Simulation summary

1. Pd5AuBi4 in Immm, under 2 GPa pressure: BEEF-vdW volume 22.0 Å³/atom
2. USn in Pm-3m: r2SCAN volume 26.7 Å³/atom
3. Ni5Ge in C2/m, +1% biaxial strain parallel to (100): r2SCAN volume 11.0 Å³/atom
4. PbRu2S6 in P-31m: HISS volume 18.3 Å³/atom
5. GaAl2P3 in Cc: PBEsol volume 20.4 Å³/atom
6. RuGaCl6 in R-3, -1.5% biaxial strain parallel to (0001): PBEsol volume 19.8 Å³/atom
7. Pd4Cu3Sn2 in C2/m, +2% biaxial strain parallel to (100): r2SCAN+D3(BJ)-ATM volume 15.2 Å³/atom
8. RhFeP2 in P2_1/m: PBEsol volume 12.2 Å³/atom
9. CH5NSe2 in Pc, at 4 GPa: LDA volume 11.0 Å³/atom
10. CaLa2CoBi in Imma, +1% biaxial strain parallel to (001): PBEsol volume 28.6 Å³/atom
11. Zr4FeIr3 in I4/mmm: PBEsol volume 17.1 Å³/atom
12. Mg2HgZnSe3S in Cm: MACE-MPA-0 (machine-learned potential) volume 26.1 Å³/atom
13. Ca3SiO in Imma, -0.5% [010] uniaxial strain: PET-OMat-S (machine-learned potential) volume 21.0 Å³/atom [lab value: unstrained Ca3SiO (Pnma): volume = 20.98 Å³/atom (diffraction)]
14. TaFeGa5 in P4/mmm, -1.5% biaxial strain parallel to (001): PBEsol volume 14.8 Å³/atom
15. MoP2 in Cmc21, at 9 GPa: PET-OMat-S (machine-learned potential) volume 14.1 Å³/atom
16. KNaTa2O6 in Amm2: PBEsol volume 12.5 Å³/atom
17. Pt6Zn3Al2Ga in Cmmm: HSE06 volume 14.4 Å³/atom
18. huntite-type YAl3B4O12, under 4 GPa pressure: PBEsol volume 8.8 Å³/atom [lab value: YAl3B4O12 (R32) at ambient pressure: volume = 9.02 Å³/atom (diffraction)]
19. rock-salt vanadium nitride in Fm-3m, under 8 GPa pressure: LDA volume 8.1 Å³/atom [lab value: VN (Fm-3m) at ambient pressure: volume = 8.77 Å³/atom (diffraction)]
20. Cu2HfP2 in P-3m1, -1.5% biaxial strain parallel to (0001): PBEsol volume 14.6 Å³/atom
21. SNF in P-42_1c, under 1 GPa pressure: r2SCAN+D3(BJ) (remark: doubtful: two programs disagree under rev-vdW-DF2) volume 13.4 Å³/atom
22. NbCu2Al6 in Fmmm: r2SCAN volume 14.8 Å³/atom
23. BaTaAs2 in P6_3/mmc: vdW-DF2 volume 27.0 Å³/atom
24. Pd4Al3Ga3 in P2/c: r2SCAN volume 16.0 Å³/atom
25. Zn3Sn3Se4Te2 in C2/m: PBEsol volume 24.3 Å³/atom
26. C4H11NO2Se in Pmn21: rVV10 volume 8.9 Å³/atom
27. beta-gallium nitride, -0.8% [110] uniaxial strain: GFN1-xTB (tight binding) volume 12.9 Å³/atom [lab value: unstrained GaN (P63mc): volume = 11.52 Å³/atom (diffraction)]
28. MgV2B6 in P6/mmm: LDA volume 7.9 Å³/atom
29. D019 Ti3In, +1% biaxial strain parallel to (0001): SOGGA11 volume 19.3 Å³/atom
30. Sc6CrIr5 in Immm: PBEsol volume 16.4 Å³/atom
31. CsMnI3 in Pm-3m: PBEsol volume 36.9 Å³/atom [lab value: CsMnI3 (P63/mmc): volume = 40.42 Å³/atom (diffraction)]
32. Cr2Mn in C2/m: r2SCAN volume 11.0 Å³/atom